DFT results

purple plague (AuAl2) in Fm-3m, No. 225, (111) surface, 3.5 Å film; DFT (LDA); density of states within about 0.2 eV of the Fermi level: 0.402 states/eV per atom
Pt; DFT-PBE; shear modulus (Hill average): 55.36 GPa; Young's modulus (Hill average): 154.6 GPa; elastic constant C11: 306.6 GPa; elastic constant C12: 220.6 GPa; elastic constant C44: 65.57 GPa; Poisson's ratio (Hill average): 0.397 [experiment: shear modulus 64 GPa (fcc), Young's modulus 173 GPa (293 K, 99.9% Pt), C11 346.7 GPa (single crystal, 300 K), C12 250.7 GPa (cubic, single crystal), C44 73.4 GPa (single crystal, 300 K, inelastic X-ray scattering), Poisson's ratio 0.39 (fcc, 293 K)]
Cd5S3SeTe in Cm, No. 8, neutral cadmium monovacancy (VCd) (site 4 of 5), 30-atom cell, from the pure elements; DFT-PBEsol; formation energy: 3.49 eV
WS2 in P63/mmc, neutral H interstitial, 24-atom cell, S-rich; PBE+D3(BJ); formation energy: 1.67 eV
LaYAl2O6 in R32, No. 155, neutral aluminum monovacancy (VAl), 40-atom cell; DFT-PBE; net spin moment of the cell: 2.999 μB; largest spin moment on one atom: 0.362 μB
Ge2ZrTiO6 in I4mm, No. 107; DFT-PBE; volume: 14.0 Å³/atom
InGaAsSb in R3m, No. 160, neutral antimony monovacancy (VSb), 28-atom cell; DFT-PBE; mean outward shift of the defect site's first shell of neighbours: -0.134 Å; largest shift of a host atom: 0.893 Å
Ta2TiC3 in Immm, No. 71, neutral titanium on the tantalum site (TiTa), 30-atom cell, from the pure elements; PET-OMAD-S (machine-learned potential); formation energy: -0.65 eV
NbAsO5 in P4/nmm, No. 129; DFT-PBE; electron effective mass: 0.50 m_e
Al3As2Sb in P3m1, (11-20) surface, 8.3 Å film; HSE06@PBE; calculated smallest direct gap: 1.833 eV
ZrTiSi2 in Pmn21, No. 31; PET-MAD-S 1.6 (machine-learned potential); bulk modulus: 132 GPa
Zn6Te5Se in P-4m2, No. 115; DFT-PBEsol; calculated band gap: 1.11 eV
In6P5As in C222, No. 21; DFT-PBE; calculated widest gap near the Fermi level: 0.264 eV; calculated gap between filled and empty levels: 0.264 eV
Fe3Ni2 in C2/m, No. 12; DFT-PBE; lattice constant a: 11.70 Å; lattice constant b: 4.024 Å; lattice constant c: 2.467 Å; density: 8.239 g/cm³; mean distance to the nearest neighbour: 2.437 Å; β of the conventional cell: 98.61 °
YIrCoSi2 in I-4m2, (100) surface, 4.0 Å film; DFT-PBE; work function: 4.16 eV
FeB in I41/amd, (110) surface, 6.2 Å film; DFT-PBEsol; calculated band gap: 0.00 eV [experiment: bulk FeB (Pnma): band gap 0 eV (a metal, no gap)]
ilmenite-type MgSnO3 in R-3, (11-20) surface, 8.0 Å film; DFT-PBE; surface energy: 1.40 J/m2
Fe3Al in Fm-3m, (110) surface, 4.1 Å film; MEAM (force field); surface energy: 2.08 J/m2
SnGeSi2O8 in Pm, No. 6; SevenNet-0 (machine-learned potential); volume: 9.5 Å³/atom
Ga2SeS in P63mc, No. 186; HSE06@PBE; calculated band gap: 2.05 eV
ZnI2, iodine-site bromine (BrI) in a sheet, 1 in 24; DFT-HSE06; calculated widest gap near the Fermi level: 3.880 eV; calculated gap between filled and empty levels: 3.880 eV
In3GaTeSe3 in P3m1, No. 156; PBE+D3(BJ); shear modulus (Hill average): 14.75 GPa; Young's modulus (Hill average): 37.60 GPa; elastic constant C11: 62.29 GPa; elastic constant C12: 20.29 GPa; elastic constant C13: 15.10 GPa
SrCaSnPbO6 in I-4, No. 82; SevenNet-l3i5 (machine-learned potential); volume: 14.2 Å³/atom
hcp Zn in P63/mmc, (0001) surface, 7.4 Å film; MACE-MPA-0 (machine-learned potential); surface energy: 0.34 J/m2 [experiment: surface energy 0.575 J/m² (hcp, single crystal, (0001) face, cleavage)]
Si6C5Ge in Cm, No. 8, silicon-site gallium (GaSi) (site 2 of 6), 16.7% Ga; DFT-r2SCAN; density of states within about 0.4 eV of the Fermi level: 0.079 states/eV per atom
TiPdGe in P-62m; DFT-PBEsol; volume: 15.2 Å³/atom [experiment: volume 15.52 Å³/atom (293 K, diffraction)]
chalcopyrite AgGaS2 in I-42d, No. 122, (110) surface, 8.2 Å film; DFT-PBE; electron affinity: 4.38 eV
WSSe in R3m, No. 160, two-dimensional crystal, 4 layers; PBE+D3(BJ); cleavage energy: 0.67 J/m2
Sc2InGaO6 in R3, No. 146; RPBE (remark: doubtful); hole mass (harmonic mean over directions): 2.062 m_e
Sc2OSeTe in R3m, No. 160, (11-20) surface, 5.5 Å film; DFT-r2SCAN; ionization potential: 5.27 eV
ScAlN2 in P3m1, No. 156, (11-20) surface, 8.3 Å film; DFT (LDA) (remark: doubtful: it includes the strain energy of another functional's geometry); surface energy: 1.71 J/m2
BN in P-6m2, No. 187; DFT-r2SCAN; calculated smallest direct gap: 5.115 eV [experiment: BN (hexagonal (h-BN), P63/mmc): smallest direct gap 6.45 eV (film, doped, 300 K, photocurrent excitation spectroscopy)]